Calculated properties

Within PBE+D3(BJ), Bi$_4$SSe$_3$I$_4$ (Pm, monoclinic) (remark: doubtful) is found to have an electron effective mass m* of 0.55 m₀.
CoPt$_2$Cu (P2/m, monoclinic) was studied in EAM (force field), where its shear modulus (VRH average) equals 59.05 GPa, its Hill-averaged Young's modulus equals 162.1 GPa, its VRH Poisson's ratio equals 0.373, its longitudinal wave speed c$_L$ in a polycrystal equals 4.197 km/s, its aggregate shear-wave velocity V$_S$ equals 1.889 km/s and its θ$_D$^el equals 270.7 K.
L10 PtPd (-0.75% (001) biaxial strain) was studied in PBE+SOC, where its density of states within about 0.2 eV of the Fermi energy equals 1.666 states/eV per atom and its mean magnitude of the group velocity on the Fermi surface equals 3.097 10⁵ m/s.
Within DFT-LDA, Sc$_4$InN$_5$ (R-3m, rhombohedral) (-1% (0001) biaxial strain) is found to have a relative change in the (0001) interplanar spacing of 0.537 %.
Within DFT (PBE), fct iron platinum (at p = 10 GPa) is found to have an average volume per atom of 13.4 Å3/atom. Measurements on FePt (P4/mmm) at ambient pressure find a volume of 13.70 Å³/atom (diffraction).
TaV$_2$ Laves phase (Fd-3m, cubic) (+3.6% biaxial (001) strain at constant perpendicular cell length) was studied in DFT (PBE), where its min. optical phonon freq. at Γ (imag. as negative) equals 105.6 cm⁻¹.
Within CHGNet 0.3.0 (machine-learned potential), Ba$_2$Sb$_2$O$_5$ (P2$_1$/c, monoclinic) (-1% (001) biaxial strain) is found to have a strain energy per atom of 0.951 meV per atom and an average in-plane stress (σ$_{xx}$ + σ$_{yy}$)/2 (tensile > 0) of -0.790 GPa.
beta-Ge3N4 (P63/m) (started as P63) was studied in revTPSS, where its average volume per atom equals 12.8 Å3/atom.
Within DFT (PBE), Si$_3$Ge$_2$Sn (P3m1, trigonal) (+3.6% (0001) biaxial strain) is found to have a strain energy per atom of 26.85 meV per atom and an average in-plane stress (σ$_{xx}$ + σ$_{yy}$)/2 (tensile > 0) of 4.662 GPa.
Within EAM (force field), CoTi (Pm-3m, cubic) is found to have a bulk modulus K of 129 GPa. Experimentally, it has a bulk modulus of 154 GPa.
Within DFT (PBE), VNbC2 (P-6m2) is found to have a density of states within about 0.2 eV of the Fermi energy of 0.284 states/eV per atom.
MnZnS$_2$ (Cm, monoclinic) (+1% (010) biaxial strain) was studied in DFT-LDA, where its maximum local spin moment equals 3.823 μ_B.
Within DFT (PBE), HfZrO$_4$ (hafnium zirconate) (Pmmn, orthorhombic) (-1.6% (001) biaxial strain) is found to have an electron effective mass m* of 1.05 m₀.
SnSi2 (I-4m2) was studied in DFT-LDA, where its average volume per atom equals 23.9 Å3/atom.
Within RPBE, L12 PdCu3 (Pm-3m) is found to have an E$_f$ of -0.10 eV atom⁻¹.
W2CuAl5 (P4/mmm) was studied in DFT (PBE), where its density of states within about 0.2 eV of the Fermi energy equals 0.123 states/eV per atom.
Within PBE+D3(BJ), Mo$_3$VS$_7$Se (Cm, monoclinic) (at p = 2 GPa) is found to have an average volume per atom of 16.7 Å3/atom.
A 2D sheet of WS$_2$ (tungsten disulphide) (uniaxially strained by +1% along a shortest lattice vector) was studied in hybrid DFT (HSE06), where its IP equals 6.10 eV.
Within SCAN, SnO (stannous oxide) (Cmc2$_1$, orthorhombic) (at p = 1 GPa) is found to have an electron effective mass m* of 0.27 m₀.
Within DFT (PBE), dolomite-type SrB$_2$SnO$_6$ is found to have an average volume per atom of 12.3 Å3/atom. In the lab, it shows a volume of 11.82 Å³/atom (diffraction).
W$_4$Se$_7$S (Cm, monoclinic) (-3% biaxial (001) strain at constant perpendicular cell length) was studied in DFT (PBE) (remark: doubtful), where its electron effective mass m* equals 0.40 m₀.
BaBe$_3$O$_4$ (P-62c, hexagonal) was studied in MACE-MPA-0 (machine-learned potential), where its shear modulus (VRH average) equals 68.13 GPa, its Hill-averaged Young's modulus equals 173.2 GPa, its C$_{11}$ equals 251.6 GPa, its C$_{12}$ equals 94.63 GPa, its C$_{13}$ equals 50.98 GPa and its C$_{33}$ equals 244.1 GPa.
Within LAK, PtNi$_2$ (P-3m1, trigonal) is found to have a density of states within about 0.2 eV of the Fermi energy of 1.047 states/eV per atom, a mean magnitude of the group velocity on the Fermi surface of 3.538 10⁵ m/s, a spin polarization near the Fermi level of -71.97 % and a maximum local spin moment of 0.916 μ_B.
Within DFT (r2SCAN), Al$_2$PAs (P3m1, trigonal) is found to have an average volume per atom of 21.7 Å3/atom.
ScInN$_2$ (R-3m, rhombohedral) was studied in DFT (r2SCAN), where its C$_{13}$ equals 96.99 GPa, its C$_{33}$ equals 393.5 GPa and its C$_{44}$ equals 107.8 GPa.
Within DFT (r2SCAN), HfAlC$_2$ (R-3m, rhombohedral) (remark: doubtful) is found to have an E$_f$ of -0.27 eV atom⁻¹.
A sheet of PtSe2 (-0.5% uniaxial strain in its plane, at right angles to a shortest lattice vector) was studied in HSEsol, where its EA equals 4.29 eV.
Within PBE+D3(BJ), η-AuSn4 (Ccce) (-2.25% biaxial strain in the (001) plane) is found to have an average volume per atom of 24.6 Å3/atom. In the lab, unstrained AuSn4 (Aea2) shows a volume of 24.84 Å³/atom (diffraction).
α-zirconium was studied in DFT (PBE), where its density of states within about 0.2 eV of the Fermi energy equals 1.056 states/eV per atom.
Within MACE-MPA-0 (machine-learned potential), cubic barium titanium oxide (Pm-3m, cubic) is found to have an average volume per atom of 13.1 Å3/atom. When it is measured, the volume is 12.86 Å³/atom (diffraction).
Within DFT (PBE), TiTaN (Cmmm, orthorhombic) (strained +1.8% in shear between [100] and [001]) is found to have a density of states within about 0.2 eV of the Fermi energy of 0.554 states/eV per atom, a strain energy per atom of 1.821 meV per atom and a τ of 2.479 GPa.
WMoO$_6$ (Pm, monoclinic) (+2.4% (001) biaxial strain) was studied in rev-vdW-DF2 (remark: doubtful), where its electron effective mass m* equals 1.08 m₀.